First-principles data

According to DFT-r2SCAN, monoclinic GdC4 (No. 14) has a volume of 11.7 Å³/atom.
According to DFT-r2SCAN, cubic Al3Ru4Ce (No. 229) has a volume of 14.9 Å³/atom.
At the r2SCAN+rVV10 level, Mn5Fe2Se8 (I-4m2) shows a volume of 24.1 Å³/atom.
At the DFT-PBE level, Li14Al2Si3 (R-3m) shows a volume of 15.2 Å³/atom.
When O2H5Cl (P21/c) is measured, the volume is 9.90 Å³/atom (diffraction). According to optB86b-vdW, monoclinic O2H5Cl (No. 12) (treated as non-magnetic) has a volume of 9.6 Å³/atom.
At the HSEsol level, Cu6W4S11 (P3m1) shows a volume of 23.2 Å³/atom.
At the r2SCAN+rVV10 level, monoclinic Au2RbBr7 (No. 15) shows a volume of 32.1 Å³/atom.
According to DFT-r2SCAN, cubic MnOs2Sb (No. 225) has a volume of 15.2 Å³/atom.
In the lab, FeO (R-3m) shows a volume of 10.04 Å³/atom (12 K, diffraction). At the DFT-r2SCAN level, tetragonal FeO (No. 131) shows a volume of 11.5 Å³/atom.
At the DFT-HSE06 level, orthorhombic BiLu2O2F5 (No. 44) shows a volume of 12.7 Å³/atom.
As measured, FeGeO3 (C2/c) has a volume of 11.36 Å³/atom (diffraction). At the r2SCAN+U level, FeGeO3 (Cc) shows a volume of 9.8 Å³/atom.
At the r2SCAN+U level, rhombohedral V3Cr2Al3O12 (No. 146) shows a volume of 9.4 Å³/atom.
According to DFT-r2SCAN, monoclinic BiLa2O3Br3 (No. 12) has a volume of 22.4 Å³/atom.
According to r2SCAN+rVV10, tetragonal Sc2Cu2Ba3O5Se2 (No. 139) has a volume of 17.1 Å³/atom.
According to DFT-r2SCAN, monoclinic LiBAs2 (No. 6) (treated as non-magnetic) has a volume of 16.8 Å³/atom.
At the r2SCAN+U level, tetragonal CrZnO4 (No. 82) shows a volume of 18.9 Å³/atom.
At the DFT-r2SCAN level, cubic PtLi2Si (No. 216) shows a volume of 12.6 Å³/atom.
At the DFT-r2SCAN level, monoclinic ReMgLa2O6 (No. 14) shows a volume of 12.6 Å³/atom.
According to DFT-r2SCAN, rhombohedral Ni3Hf (No. 166) has a volume of 12.6 Å³/atom.
According to DFT-PBEsol, cubic Zn2PdCo (No. 225) has a volume of 12.5 Å³/atom.
At the DFT-PBE level, orthorhombic CrBaAs2 (No. 44) shows a volume of 24.6 Å³/atom.
According to DFT-HSE06, Li2CoInO4 (C2/m) has a volume of 9.4 Å³/atom.
According to DFT-PBE, cubic GaTiIr2 (No. 225) has a volume of 14.7 Å³/atom.
According to DFT-r2SCAN, tetragonal FeMnCu2S4 (No. 82) has a volume of 18.5 Å³/atom.